Computed values

With HSE06@PBE, we obtain for AlCl2 (Pnna) a theoretical minimum vertical band gap of 4.329 eV.
Calculations on InAsO4 (P3_121) (+0.8% biaxial strain in the (0001) plane) with HSE06@PBE yield a theoretical minimum vertical band gap of 4.296 eV.
With HSE06, we obtain for LaC3O6H3 (R3m) a theoretical minimum vertical band gap of 6.018 eV.
Calculations on ordered Ge0.5Si0.5O2 (C2) (at 9 GPa) with PBE0@PBE yield a theoretical minimum vertical band gap of 7.106 eV.
With rev-vdW-DF2, we obtain for SbSBr (Pnma) (on the lattice of SbSI) a theoretical minimum vertical band gap of 1.694 eV. Experimentally, unstrained SbSBr (Pnma) has an optical gap of 2.2 eV (approximate, light absorption).
With PBE0@PBE, we obtain for GeSn3S5Se3 (Pm) (+1.6% biaxial strain in the (001) plane, other dimensions held) a theoretical minimum vertical band gap of 1.896 eV.
With B3LYP, we obtain for CO2 (I-42d) a theoretical minimum vertical band gap of 10.52 eV.
Calculations on InS (P6_3/mmc) with LDA yield a theoretical minimum vertical band gap of 0.610 eV. Experimentally, InS (β, orthorhombic) has a smallest direct gap of 2.58 eV.
With LDA, we obtain for Li2N2S3O3 (C2) (+1% uniaxial strain along [100]) a theoretical minimum vertical band gap of 1.003 eV.
With LDA, we obtain for In2AlP3 (P3m1) (+2% biaxial strain in the (11-20) plane) a theoretical minimum vertical band gap of 0.529 eV.
With PBEsol, we obtain for Al3B5N8 (Imm2) (at 3 GPa) a theoretical minimum vertical band gap of 1.749 eV.
Calculations on Na2SrSnO4 (P-6m2) with PBE+D3(BJ) yield a theoretical minimum vertical band gap of 1.140 eV.
With r2SCAN, we obtain for a sheet of TiSSe (on the lattice of MoSSe) a theoretical minimum vertical band gap of 0.358 eV.
Calculations on cubic WO3 with PBE0@PBE yield a theoretical minimum vertical band gap of 3.765 eV. As measured, WO3 (P21/c) has a smallest direct gap of 3.5 eV (direct optical gap, photoelectrochemical).
With GLLB-SC, we obtain for BiCl3 (Pm-3m) (-2% biaxial strain in the (001) plane) a theoretical minimum vertical band gap of 1.882 eV.
With PBE0@PBE, we obtain for wurtzite BP a theoretical minimum vertical band gap of 4.261 eV. As measured, BP (F-43m) has a smallest direct gap of 4.25 eV (film, photo- and electroreflectance).